formula	space group	case	method	remark	result	measured
RuPt₅GeSi₅	Pm	-	PBE	-	electronic density of states near the Fermi level (within about 0.4 eV) 0.257 states/eV per atom	-
Ba2HgZnO4	P4/mmm	-	MACE-MPA-0 (machine-learned potential)	-	ΔEf -1.87 eV per atom	-
IrCu	P-6m2	on the lattice of NiCu	PBE	-	electronic density of states near the Fermi level (within about 0.2 eV) 0.924 states/eV per atom; average vF 3.759 10⁵ m/s; polarization-averaged intraband plasma energy 7.012 eV; ωp (basal plane) 7.853 eV; ħω_p,c 4.916 eV; direction-averaged ρλ 5.891 10⁻¹⁶ Ω m²	-
AgCrSe₂	R3m	+1% biaxial strain in the (0001) plane	CHGNet 0.3.0 (machine-learned potential)	-	E(ε) − E(0) 0.324 meV atom⁻¹; direction-averaged in-plane stress σip (positive for tension) 0.244 GPa	-
ordered W₀.₅Mo₀.₅	Cmme	-1.6% biaxial strain in the (001) plane	EAM (force field)	-	cell volume per atom 15.5 Å3/atom	-
Sc₂InN₃	I4/mmm	-	PBEsol	-	cell volume per atom 11.7 Å3/atom	-
GaAlO₃	Cm	-	PBE	-	ΔEf -2.41 eV per atom	-
Ba₂NbPbO₆	P4/mmm	-	vdW-DF-C09	-	cell volume per atom 15.5 Å3/atom	-
CdHfSb₂	P3m1	-	MACE-MPA-0 (machine-learned potential)	-	cell volume per atom 31.0 Å3/atom	-
CoFe	P2₁/m	-	r2SCAN	-	net spin moment 2.30 μ_B/atom	CoFe (ordered CsCl type, Pm-3m): saturation moment per atom = 2.5 μB (298 K, atomically ordered, approximate value)
NiO	R-3m	-	PBE	-	cell volume per atom 9.2 Å3/atom	NiO (Fm-3m): volume = 9.12 Å³/atom (diffraction)
PdCrO₂	R-3m	-	r2SCAN	not the ground state	net spin moment 0.73 μ_B/atom	-
ordered In₀.₇₅Ga₀.₂₅P₀.₂₅As₀.₇₅	Pm	+2.4% biaxial strain in the (100) plane, other dimensions held	PBEsol	-	mean nearest-neighbour distance 2.557 Å; shortest center-to-vertex distance in the In coordination polyhedron 2.574 Å; longest In bond length in the first coordination shell 2.688 Å	-
HfTa₂Nb₃C₆	Cm	+3% biaxial strain in the (100) plane	RPBE	-	calculated band gap 0.00 eV	-
NbFeCo₃Cu₃	P-4m2	-	PBE	-	net spin moment 0.56 μ_B/atom	-
Ti2SiPb	P-6m2	on the lattice of Ti2SiGe	r2SCAN	-	calculated band gap 0.00 eV	-
ScCuTe2	P3m1	-2% uniaxial strain along [11-20]	PBE	without LO-TO splitting	highest-frequency Γ mode without LO–TO splitting 222 1/cm	-
Mg₂AsCl	R3m	+2.25% uniaxial strain along [0001]	PW91	-	cell volume per atom 27.8 Å3/atom	-
Sn2Ga2S5	P-3m1	-	rev-vdW-DF2	-	ΔEf -0.55 eV per atom	-
WReSnSe₆	Cm	+2% biaxial strain in the (001) plane	PBE+D3(BJ)	-	cell volume per atom 22.0 Å3/atom	-
rock-salt ZrN	-	-	PBE	-	elastic tensor component C44 123.1 GPa; Voigt-Reuss-Hill Poisson ratio ν_VRH 0.245; longitudinal wave velocity of the polycrystalline aggregate 7.956 km s⁻¹; polycrystalline shear wave velocity 4.622 km s⁻¹; θD from the mean sound velocity 666.2 K	C44 = 138 GPa (rock salt), Poisson's ratio = 0.26, Debye temperature = 515 K (B1, calorimetric, computed per mole of metal atoms, not per mole of all atoms, low-temperature specific heat)
TaVO₅	I4mm	-	PBEsol	-	cell volume per atom 17.0 Å3/atom	TaVO5 (Pnma): volume = 16.19 Å³/atom (diffraction)
PdCu₃InBi	P-6m2	-	r2SCAN	-	electronic density of states near the Fermi level (within about 0.2 eV) 0.318 states/eV per atom	-
Y₃InN₄	R-3m	-0.8% uniaxial strain along [0001]	PBEsol	-	cell volume per atom 13.8 Å3/atom	-